DFT results

Calculations on Fe2Pd4GeSi in P4/mmm, No. 123 with LDA (remark: not the ground state) yield a calculated band-gap energy of 0.00 eV.
With GGA-PBE, we obtain for Si in Pm-3m an average volume per atom of 16.2 Å³ per atom. Experimentally, Si (Fd-3m) has a volume of 20.02 Å³/atom (300 K, diffraction).
Calculations on ZrMoN2 in P-6, No. 174 with PET-OMat-S (machine-learned potential) yield a bulk modulus B of 262 GPa.
Calculations on Mn3ZnN in Pm-3m, No. 221 with GGA-PBEsol yield an average volume per atom of 10.4 Å³ per atom. In experiments on it, the volume is 11.88 Å³/atom (diffraction).